DFT results

zinc blende BN, -1.2% [110] uniaxial strain; PET-OMat-S (machine-learned potential); average κL at 300 K 799.9 W/(m K); κl,avg (300 K, no isotope scattering) 1654 W/(m K) [experiment: unstrained BN (cubic, F-43m): thermal conductivity 749 W/(m K) (300 K)]
indium phosphide InP, -1% [111] uniaxial strain; LDA; mean atomic volume 25.0 Å³/atom [experiment: unstrained InP (F-43m): volume 25.27 Å³/atom (diffraction)]
γ-MoC, P = 15 GPa; r²SCAN; mean atomic volume 9.9 Å³/atom
kotulskite (PdTe) [P63/mmc], at 2 GPa; GGA-PBE; wavenumber of the lowest-lying optical phonon at the Brillouin zone centre (negative if imaginary) 76.57 cm^-1
elpasolite Cs2NaYBr6; GGA-PBE; computed minimum direct band gap 4.220 eV
gallium phosphide GaP; rSCAN; computed minimum direct band gap 2.254 eV [experiment: smallest direct gap 2.89 eV]
lanthanum aluminum indium nitride La6AlInN2 [Fm-3m]; PET-OMAD-S (machine-learned potential); mean atomic volume 26.2 Å³/atom
WRe intermetallic [Pm-3m]; GGA-PBEsol; mass density 20.27 g/cm³; nearest-neighbor distance averaged over all atoms 2.700 Å; lattice parameter a 3.118 Å; mean distance between the rhenium site and the 8 closest atoms 2.700 Å